{"formula": "InCu2Rh", "sg": "#123", "case": "cobalt on the rhodium site, 1 out of 8", "xc": "optPBE-vdW", "density of states within about 0.4 eV of the Fermi energy [states/eV per atom]": 0.325}
{"formula": "Au2Y2Mg3", "sg": "#65", "xc": "rev-vdW-DF2", "density of states within about 0.4 eV of the Fermi energy [states/eV per atom]": 0.588}
{"formula": "A15 AuTa3", "xc": "AM05", "remark": "doubtful: the average over energy may be far from the value at the Fermi level itself, and can even change the other way", "density of states within about 0.4 eV of the Fermi energy [states/eV per atom]": 1.121}
{"formula": "TaPd", "sg": "P4/nmm", "case": "Pt substituting for Pd, 1 in 16", "xc": "optPBE-vdW", "density of states within about 0.4 eV of the Fermi energy [states/eV per atom]": 0.632}
{"formula": "ordered Ge0.125Si0.875", "sg": "#166", "case": "magnesium on the silicon site (next to 6 Si), 1 out of 28", "xc": "SG4", "density of states within about 0.4 eV of the Fermi energy [states/eV per atom]": 0.489}
{"formula": "NiFe2W", "sg": "#123", "case": "manganese on the iron site, 1 out of 16", "xc": "r²SCAN", "density of states within about 0.4 eV of the Fermi energy [states/eV per atom]": 0.614, "spin polarization near EF [%]": -15.32, "net spin magnetic moment per cell [μB]": 16.86, "largest local spin magnetic moment μ_spin [μB]": 2.088}
{"formula": "IrMgP", "sg": "#189", "case": "arsenic on the phosphorus site (next to 3 Ir and 6 Mg), doped with 16.7% arsenic", "xc": "optPBE-vdW", "density of states within about 0.4 eV of the Fermi energy [states/eV per atom]": 0.311}
{"formula": "Sn2Zn", "sg": "#225", "case": "neutral tin self-interstitial, 24 atoms/cell", "xc": "vdW-DF3-opt1", "remark": "doubtful", "density of states within about 0.4 eV of the Fermi energy [states/eV per atom]": 0.476}
{"formula": "Zr2PdAl3", "sg": "R-3m", "case": "Y substituting for Zr, 1 in 8", "xc": "r²SCAN", "density of states within about 0.4 eV of the Fermi energy [states/eV per atom]": 0.788}
{"formula": "ordered Ba0.25Ca0.75Al2", "sg": "#160", "case": "neutral aluminum vacancy (site 3 of 4), 48 atoms/cell", "xc": "HSE", "density of states within about 0.4 eV of the Fermi energy [states/eV per atom]": 0.424}
{"formula": "Sn3Se4", "sg": "#166", "case": "neutral selenium vacancy (6-fold site), 28 atoms/cell", "xc": "rVV10", "density of states within about 0.4 eV of the Fermi energy [states/eV per atom]": 0.491}
{"formula": "Cu3P", "sg": "P63cm", "case": "S substituting for P, 1 in 6", "xc": "HSE", "density of states within about 0.4 eV of the Fermi energy [states/eV per atom]": 0.125}
{"formula": "In2Pd4Mg3", "sg": "#164", "case": "neutral antisite magnesium on the indium sublattice, 36 atoms/cell", "xc": "r2SCAN+rVV10", "density of states within about 0.4 eV of the Fermi energy [states/eV per atom]": 0.352}
{"formula": "Sn4AuCo2", "sg": "#166", "case": "nickel on the cobalt site, 1 out of 8", "xc": "HSE", "density of states within about 0.4 eV of the Fermi energy [states/eV per atom]": 0.361}
{"formula": "W3V13", "sg": "#38", "case": "titanium on the tungsten site (next to 12 V and 2 W), 1 out of 6", "xc": "GGA-PBEsol", "density of states within about 0.4 eV of the Fermi energy [states/eV per atom]": 1.425}
{"formula": "ordered Sn0.4Ge0.2Si0.4", "sg": "#12", "case": "aluminum on the germanium site, 1 out of 6", "xc": "rev-vdW-DF2", "density of states within about 0.4 eV of the Fermi energy [states/eV per atom]": 0.151}
{"formula": "Cu3Au-type Pt3Mn", "observed": "ordered moment = 3.6 μB (for Mn, 77 K, neutron diffraction with magnetization)", "xc": "OFR2", "density of states within about 0.4 eV of the Fermi energy [states/eV per atom]": 0.793, "spin polarization near EF [%]": 28.03, "largest local spin magnetic moment μ_spin [μB]": 3.831}
{"formula": "Ti2HfGe2", "sg": "#127", "case": "neutral hafnium vacancy, 30 atoms/cell", "xc": "GGA-PBEsol", "density of states within about 0.4 eV of the Fermi energy [states/eV per atom]": 0.724}
{"formula": "Ti3Se5", "sg": "#2", "case": "neutral titanium vacancy (site 4 of 4), 32 atoms/cell", "xc": "GFN1-xTB (tight binding)", "density of states within about 0.4 eV of the Fermi energy [states/eV per atom]": 2.155}
{"formula": "SnZn6Ag6", "sg": "#12", "case": "neutral zinc vacancy (site 2 of 3), 26 atoms/cell", "xc": "r2SCAN+SOC", "density of states within about 0.4 eV of the Fermi energy [states/eV per atom]": 0.283}
{"formula": "Co2PuSi2", "sg": "#69", "case": "neutral silicon vacancy, 30 atoms/cell", "xc": "rVV10", "density of states within about 0.4 eV of the Fermi energy [states/eV per atom]": 1.574, "spin polarization near EF [%]": -2.17, "net spin magnetic moment per cell [μB]": 0.385, "largest local spin magnetic moment μ_spin [μB]": 4.605}
{"formula": "Co4Mg3Si4", "sg": "#217", "xc": "GGA-PBEsol", "density of states within about 0.4 eV of the Fermi energy [states/eV per atom]": 0.420}
{"formula": "Ga2PtRh3", "sg": "#10", "case": "neutral antisite gallium on the platinum sublattice, 24 atoms/cell", "xc": "SG4", "density of states within about 0.4 eV of the Fermi energy [states/eV per atom]": 0.641}
{"formula": "Ta2Mo2S7Te", "sg": "P3m1", "case": "neutral Ta-on-Mo antisite (site 2 of 2), 36-atom cell", "xc": "vdW-DF2", "density of states within about 0.4 eV of the Fermi energy [states/eV per atom]": 0.510}